First-principles data

Calculations on PtSnU (No. 189) with mBEEF yield a total magnetic moment per atom of 0.97 μB/atom.
With DFT-PBEsol, we obtain for PdSn₃ (No. 59) (remark: doubtful: the k-mesh, or the interpolation on it, may be too coarse) a density of states within about 0.2 eV of the Fermi energy of 0.455 states/eV per atom.
Calculations on S₂Se₂SnZr (No. 12) with r²SCAN+D3(BJ) yield an average distance from the Zr site to its 6 nearest neighbors of 2.628 Å.
Calculations on Hf₂N₅NbTi₂ (No. 166) (+1.2% biaxial strain parallel to (0001)) with DFT-HSE06 yield a density of states within about 0.2 eV of the Fermi energy of 0.261 states/eV per atom, a strain energy of 4.554 meV atom⁻¹ and an average in-plane normal stress (+ tensile, − compressive) of 5.710 GPa.
Calculations on ordered Mg₀.₂₅Hg₀.₅Zn₀.₂₅Te (No. 115) (+1% [001] uniaxial strain, lateral dimensions fixed) with DFT-PBEsol yield a strain energy of 0.540 meV atom⁻¹ and a σ (uniaxial, tension positive) of 0.532 GPa.
Calculations on VCo6Ge (P4/mmm) (-1.5% biaxial strain in the (001) plane) with DFT (LDA) yield a total magnetic moment per atom of 0.42 μB/atom.
With DFT-PBEsol, we obtain for AlPbY₄Zn₄ (No. 83) (-1.6% biaxial strain parallel to (100)) a mean atomic volume of 21.3 Å3/atom.
With SCAN, we obtain for NbNiSi₃Ti (No. 38) a density of states within about 0.2 eV of the Fermi energy of 0.564 states/eV per atom.
With SevenNet-l3i5 (machine-learned potential), we obtain for Al₅Ni₂Rh (No. 3) (remark: without LO-TO splitting) a top zone-centre optical mode of 473 cm^-1.
Calculations on Al₃As₂CuSe₂ (No. 115) with SCAN+rVV10 yield a mean atomic volume of 22.0 Å3/atom.
Calculations on Hg₃PbS₂Se₂ (No. 25) (ordered variant in Amm2) with DFT-r2SCAN yield a formation enthalpy of -0.25 eV per atom.
With PET-OMat-S (machine-learned potential), we obtain for Ag3AsS4 (Pmn21) (+2% biaxial strain in the (100) plane) a mean atomic volume of 23.6 Å3/atom. As measured, unstrained Ag3AsS4 (Pmn21) has a volume of 22.33 Å³/atom (diffraction).